DFT (r2SCAN) run on Rh5PtAl6 intermetallic (Cmmm) finished: formation energy = -1.1 eV per atom
DFT (r2SCAN) run on K4Li2AlGaP4 (I222), P = 8 GPa finished: volume = 19 Å³ per atom
LAK run on yuanjiangite (AuSn), +2% biaxial (0001) strain at constant perpendicular cell length finished: density of states within about 0.2 eV of the Fermi level = 0.343 states/eV per atom, mean Fermi velocity = 11.59 10⁵ m/s, energy relative to the unstrained cell = 6.934 meV/atom, mean in-plane stress, positive in tension = 2.048 GPa
hybrid DFT (HSE06) run on Ba2As2O7 (C2/m) finished: calculated smallest direct gap = 5.630 eV
SevenNet-0 (machine-learned potential) run on cubic LaAlO3 (Pm-3m), -2% isotropic strain within the (001) plane finished: energy relative to the unstrained cell = 9.812 meV/atom, mean in-plane stress, positive in tension = -7.351 GPa
DFT (PBEsol) run on bismuth tungsten oxide Bi2WO6 (Aea2), -4.5% isotropic strain within the (001) plane finished: volume = 13 Å³ per atom; vs measured: unstrained Bi2WO6 (Pca21): volume = 13.55 Å³/atom (diffraction)
DFT (PBEsol) run on tungsten nitride W2N (P-31m), in the Cr2N lattice finished: elastic constant C33 = 1220 GPa, elastic constant C44 = 432.5 GPa, Poisson's ratio (Hill average) = 0.367, longitudinal speed of sound in a polycrystal = 7.841 km/s, transverse speed of sound in a polycrystal = 3.595 km/s, elastic Debye temperature = 572.8 K
DFT (PBEsol) run on Pb2MgSbBi (Cmc21) finished: shear modulus (Hill average) = 14.49 GPa, Young's modulus (Hill average) = 38.00 GPa, Poisson's ratio (Hill average) = 0.311, longitudinal speed of sound in a polycrystal = 2.507 km/s, transverse speed of sound in a polycrystal = 1.314 km/s, elastic Debye temperature = 140.1 K
hybrid DFT (HSE06) run on ordered GaP0.75Sb0.25 (I-42m) finished: calculated smallest direct gap = 1.660 eV, median energy of the optical transitions = 4.952 eV
DFT (PBEsol) run on SrAu3Ga intermetallic (P4/nmm) finished: density of states within about 0.2 eV of the Fermi level = 0.298 states/eV per atom, shear modulus (Hill average) = 21.58 GPa, Young's modulus (Hill average) = 59.42 GPa, elastic constant C11 = 92.66 GPa, elastic constant C12 = 62.92 GPa, elastic constant C13 = 88.41 GPa
HSE03+SOC run on tungsten silver selenide W6AgSe8 (R-3) finished: calculated band gap = 0.0 eV
DFT (r2SCAN) run on barium strontium iron selenide Ba3SrFe2Se9 (P3m1), P = 1.5 GPa (remark: not the ground state) finished: change in volume = -3.662 %
hybrid DFT (HSE06) run on Ti6PdSn (P-3) (remark: doubtful: it includes the strain energy of another functional's geometry) finished: formation energy = -0.4 eV per atom
MS-B86bl run on WTiSi2C4 (P3m1), ordered P3m1 structure with 20% unlike-atom pairs (remark: doubtful: the average over energy may be far from the value at the Fermi level itself, and can even change the other way) finished: density of states within about 0.4 eV of the Fermi level = 0.271 states/eV per atom
r2SCAN+rVV10 run on ZrNbSe3Te (Pm), +3% isotropic strain within the (001) plane finished: volume = 26 Å³ per atom
revTPSS run on ScLiAlSn intermetallic (Pmmm) finished: calculated band gap = 0.0 eV
optPBE-vdW run on WIrNi2Ge2 (P4mm) finished: density of states within about 0.2 eV of the Fermi level = 0.735 states/eV per atom
HSE06+D3 run on CH3Cl (Cmc21) finished: volume = 12 Å³ per atom
SCAN+rVV10 run on strontium nickel bromide SrNiBr6 (R-3) finished: formation energy = -1.2 eV per atom
WC run on LaPtPdAl2 intermetallic (P4/nmm) (remark: doubtful: it includes the strain energy of another functional's geometry) finished: formation energy = -1.0 eV per atom
optB88-vdW run on La4Sn3 intermetallic (R-3) finished: density of states within about 0.4 eV of the Fermi level = 0.850 states/eV per atom
DFT (r2SCAN) run on La5SbBi4 (I4/m), -1% uniaxial strain along [001] finished: mean transverse strain = 0.112 %
DFT (r2SCAN) run on Mn3Sn2 intermetallic (Pnma), +5.4% shear deformation between [100] and [010] finished: magnetic moment = 2.1 μB per atom
DFT (PBEsol) run on CoPt6Sn intermetallic (P4/mmm), +1% isotropic strain within the (001) plane finished: lattice constant a = 3.957 Å, lattice constant c = 7.773 Å, density = 18.40 g/cm³, mean distance to the nearest neighbour = 2.727 Å, shortest distance from Co to its first shell of neighbours = 2.704 Å, longest distance from Co to its first shell of neighbours = 2.798 Å
rSCAN run on FeNi9Zn2 (P4/mmm) (remark: doubtful: it includes the strain energy of another functional's geometry) finished: formation energy = -0.1 eV per atom
MEAM (force field) run on SiC (P3m1) finished: volume = 10 Å³ per atom; vs measured: SiC (R3m): volume = 10.33 Å³/atom (diffraction)
PET-OMAD-S (machine-learned potential) run on tantalum zinc carbide Ta2ZnC (R-3m), in the Mo2ZnC lattice finished: elastic constant C44 = 132.4 GPa, Poisson's ratio (Hill average) = 0.289, longitudinal speed of sound in a polycrystal = 5.367 km/s, transverse speed of sound in a polycrystal = 2.925 km/s, elastic Debye temperature = 412.8 K
SevenNet-0 (machine-learned potential) run on Li3CdIr4Rh4Al4 (P-43m) finished: longitudinal speed of sound in a polycrystal = 5.001 km/s, transverse speed of sound in a polycrystal = 2.317 km/s, elastic Debye temperature = 324.6 K
revTPSS run on Sr3PtIn3Sn2 intermetallic (P-62m), uniaxial [0001] strain of -1% finished: density of states within about 0.2 eV of the Fermi level = 0.380 states/eV per atom
DFT (PBEsol) run on cadmium indium bismuth oxide Cd2InBiO6 (R3) finished: volume = 13 Å³ per atom
DFT (PBEsol) run on barium dysprosium bismuth oxide Ba2DyBiO6 (Fm-3m), P = 6 GPa finished: magnetic moment = 0.5 μB per atom
rSCAN run on CrRh4 (I4/m), -3% biaxial strain in the (001) plane finished: magnetic moment = 0.4 μB per atom